Calculated properties

formula & space group & system & theory & remark & average volume per atom [Å3/atom] & observed \\
\hline
Ga5P3As2 & R3m & - & PET-OMat-S (machine-learned potential) & - & 22 & - \\
FeO & P4₂/mmc & - & DFT-PBE & not the ground state & 10 & FeO (R-3m): volume 10.05 Å³/atom (10 K, diffraction) \\
alpha-quartz GeO₂ & - & -1% biaxial strain in the (10-10) plane & PET-OMat-S (machine-learned potential) & - & 14 & unstrained GeO2 (P3121): volume 13.54 Å³/atom (298 K, diffraction) \\
rocksalt ZrN & - & - & DFT-PBE & - & 12 & volume 11.99 Å³/atom (diffraction) \\
cubic ReO₃ & - & - & DFT-PBE & - & 13 & volume 13.02 Å³/atom (diffraction) \\
BiSbTe₃ & P2₁/m & +1% biaxial strain in the (001) plane & DFT (LDA) & - & 33 & - \\
WReO₆ & P4/mmm & -3% biaxial strain in the (110) plane & WC & - & 13 & - \\
PtMnSb & F4̄3m & - & MACE-MPA-0 (machine-learned potential) & - & 20 & volume 19.81 Å³/atom (diffraction) \\
GeInSb3Te7 & P3m1 & - & rev-vdW-DF2 & - & 31 & - \\
LaBiAl₂O₆ & R32 & - & DFT-PBE & - & 11 & - \\
GeSc₂Se₂Te₂ & Imm2 & at 3 GPa & MACE-MPA-0 (machine-learned potential) & - & 25 & - \\
Sr₂TiPbO₆ & Amm2 & at 3 GPa & DFT-PBE & - & 14 & - \\
MnGaSe₂I & P2/m & - & DFT-PBEsol & not the ground state & 26 & - \\
In₃PAs₂ & I4̄m2 & - & rev-vdW-DF2 & - & 29 & - \\
α-Sn & Fd-3m & - & DFT (r2SCAN) & - & 35 & volume 34.19 Å³/atom (diffraction) \\
elpasolite Cs₂LiYCl₆ & - & -0.8% uniaxial strain along [001] & PET-OMat-S (machine-learned potential) & - & 30 & unstrained Cs2LiYCl6 (Fm-3m): volume 28.82 Å³/atom (diffraction) \\
In₃P₂As & I4̄m2 & -1.6% biaxial strain in the (100) plane & DFT-PBEsol & - & 26 & - \\
ordered GaSb₀.₂₅As₀.₇₅ & P3m1 & - & PET-MAD-S 1.6 (machine-learned potential) & - & 24 & - \\
VPtSi & F4̄3m & - & MACE-MPA-0 (machine-learned potential) & - & 16 & - \\
GaScO₃ & R3̄ & - & SevenNet-0 (machine-learned potential) & - & 11 & - \\
TaZrCN & R3m & - & DFT-PBE & - & 12 & - \\
zinc-blende ZnS & F-43m & +2.4% uniaxial strain along [111] & PET-OMat-S (machine-learned potential) & - & 20 & unstrained ZnS (F-43m): volume 19.09 Å³/atom (diffraction) \\
wurtzite AlSb & P6₃mc & +1.2% biaxial strain in the (0001) plane & DFT-PBE & - & 31 & unstrained AlSb (F-43m): volume 28.86 Å³/atom (diffraction) \\
L11 CoPt & R-3m & - & vdW-DF-C09 & - & 13 & CoPt (P4/mmm): volume 13.34 Å³/atom (diffraction) \\